CaHOF (R3m) / r2SCAN / lowest optical phonon at the zone centre (negative if imaginary): 244.4 cm⁻¹ / mean electronic relative permittivity: 2.174 / long-wavelength refractive index (mean over directions): 1.474 / birefringence (extraordinary less ordinary index): -0.055
Li2ZnSnSeTe3 (Cm) / vdW-DF2 / formation energy: -0.68 eV/atom
V2Re (P-3m1) / PBEsol / resistivity times mean free path, ρλ (mean over directions): 8.072 10⁻¹⁶ Ω m² / resistivity times mean free path, ρλ (in the basal plane): 8.639 10⁻¹⁶ Ω m² / resistivity times mean free path, ρλ (along c): 7.135 10⁻¹⁶ Ω m² / Poisson's ratio (Hill average): 0.320 / longitudinal speed of sound in a polycrystal: 5.931 km/s / transverse speed of sound in a polycrystal: 3.055 km/s
NbRuCo2 (P4/mmm), on the lattice of VRuCo2 / PET-OMat-S (machine-learned potential) / lowest optical phonon at the zone centre (negative if imaginary): 181.3 cm⁻¹
Sn3GeO8 (Pmmm) / PET-OMat-S (machine-learned potential) / volume: 11.9 Å³/atom
GaAuSTe (Cc) / MACE-MPA-0+D3(BJ) (machine-learned potential) (remark: without LO-TO splitting) / highest zone-center phonon: 351 cm-1
Zr3TaHf2N6 (R32) / SevenNet-l3i5 (machine-learned potential) / bulk modulus: 275 GPa
BiRb2CsF6 (R3) / HSE06 / bulk modulus: 22 GPa
InPt2Ti (Fm-3m) / LDA (remark: without LO-TO splitting) / highest zone-center phonon: 185 cm-1
Cu2LaSrAs2 (P-3m1) / PET-OMat-S (machine-learned potential) (remark: without LO-TO splitting) / highest zone-center phonon: 216 cm-1
CaNaAt3 (P63/mmc), under 3 GPa / r2SCAN / theoretical smallest direct gap: 2.074 eV
triclinic CuWO4 (P-1) / AM05 (remark: not the ground state; doubtful: the run may have ended in a false, metastable or unconverged electronic or spin state) / density of states within about 0.4 eV of the Fermi level: 0.409 states/eV per atom / largest spin moment on one atom: 0.000 μB [observed: ordered moment 0.67 μB (triclinic cuproscheelite, for Cu)]
ZrW (Fd-3m) / HSE06 / formation energy: 0.24 eV/atom
Be2CaPAs (I4mm), with the lattice vectors of SrBe2PAs / HSE06 / theoretical band gap: 1.37 eV
SnAg5 (C2) / AM05 (remark: doubtful: it includes the strain energy of another functional's geometry) / formation energy: -0.04 eV/atom
Ga3In3Lu2N8 (P3m1) / HSE06 / volume: 14.3 Å³/atom